Computed values

We ran DFT-PBEsol on rhombohedral intermetallic CoAl (space group #166) (spins alternating (0001) planes) and found that its total magnetic moment per atom is 0.0 μ_B/atom.
When hexagonal BN2Ni (space group #187) (on the lattice of FeBN2) is calculated with DFT-PBE, the total magnetic moment per atom is 0.0 μ_B/atom.
When monoclinic CsK2V8O17 (cesium potassium vanadium oxide) (space group #8) is calculated with DFT (r2SCAN), the total magnetic moment per atom is 0.3 μ_B/atom.
When L21 Co2SiV (on the lattice of Co2FeSi) is calculated with DFT-PBE, the total magnetic moment per atom is 0.7 μ_B/atom.
When orthorhombic intermetallic IrCo5 (space group #38) (at 6 GPa) is calculated with vdW-DF, the total magnetic moment per atom is 1.3 μ_B/atom.
We ran MS2 on rhombohedral AgCrSeTe (space group #160) (+3% biaxial strain in the (0001) plane) and found that its total magnetic moment per atom is 0.8 μ_B/atom.
When Na4Mn4PAs3 (space group Pmm2) is calculated with r²SCAN+rVV10, the total magnetic moment per atom is 0.8 μ_B/atom.
When tetragonal intermetallic MnFePtNi5 (space group #123) is calculated with DFT (r2SCAN), the total magnetic moment per atom is 1.3 μ_B/atom.
We ran r²SCAN+rVV10 on L12 Fe3Pt (space group Pm-3m) and found that its total magnetic moment per atom is 2.3 μ_B/atom. As measured, it has a saturation moment per atom of 2.15 μB.
We ran DFT-PBE on LaTiO3 (space group P-3m1) and found that its total magnetic moment per atom is 0.2 μ_B/atom. In the lab, LaTiO3 (phase not stated) shows a saturation moment per atom of 0.0014 μB (polycrystal, 4.2 K, weak ferromagnet, approximate value).
When L10 FePt (space group #123) (+1% biaxial strain in the (001) plane, other dimensions held) is calculated with DFT (LDA), the total magnetic moment per atom is 1.5 μ_B/atom. When unstrained FePt (P4/mmm) is measured, the net moment is 1.7 μB/atom.
We ran DFT-PBEsol on tetragonal FeLiO4P (space group #82) (spins alternating (110) planes) and found that its total magnetic moment per atom is 0.0 μ_B/atom. Measurements on FeLiO4P (orthorhombic olivine, Pnma) find a saturation moment per atom of 0.6286 μB (single crystal, in a saturating field, 5 K, pulsed-field magnetization).
We ran DFT-PBE on monoclinic intermetallic Mn3Co2Pt5 (space group #10) (+3.38% shear strain between [001] and [010]) and found that its total magnetic moment per atom is 1.7 μ_B/atom.
When Fe3Ag3Se4 (space group Cm) is calculated with revTPSS, the total magnetic moment per atom is 1.0 μ_B/atom.
We ran PBE+D3(BJ) on trigonal Mo3ReS4Se4 (space group #156) (-2.25% biaxial strain in the (0001) plane, other dimensions held) and found that its total magnetic moment per atom is 0.0 μ_B/atom.
When orthorhombic LuMnSi (lutetium manganese silicide) (space group #62) is calculated with DFT-PBE, the total magnetic moment per atom is 0.0 μ_B/atom.
When L12 Fe3Ga (space group Pm-3m) (+3% uniaxial strain along [001]) is calculated with DFT (LDA), the total magnetic moment per atom is 1.7 μ_B/atom.
When orthorhombic WMnCo2P2 (tungsten manganese cobalt phosphide) (space group #31) (+3% biaxial strain in the (100) plane, other dimensions held) is calculated with DFT-PBEsol, the total magnetic moment per atom is 0.6 μ_B/atom.
We ran DFT (r2SCAN) on orthorhombic B3CrMgO7 (space group #67) and found that its total magnetic moment per atom is 0.0 μ_B/atom.
When orthorhombic CrCoCl4 (chromium cobalt chloride) (space group #65) (at 2 GPa) is calculated with DFT-PBEsol, the total magnetic moment per atom is 0.2 μ_B/atom.
We ran PBE+U on hexagonal Ba3FeV2O9 (barium iron vanadium oxide) (space group #194) and found that its total magnetic moment per atom is 0.3 μ_B/atom.
When tetragonal intermetallic MnCoPd3Pt3 (space group #115) (on the lattice of MnCoPd3Ni3) is calculated with DFT (LDA), the total magnetic moment per atom is 0.8 μ_B/atom.
When tetragonal Sr2TiRuO6 (strontium titanium ruthenium oxide) (space group #123) (+1.6% biaxial strain in the (001) plane) is calculated with DFT-PBEsol (remark: doubtful), the total magnetic moment per atom is 0.0 μ_B/atom.
When monoclinic CrO5SiSr (space group #15) is calculated with DFT (r2SCAN), the total magnetic moment per atom is 0.2 μ_B/atom.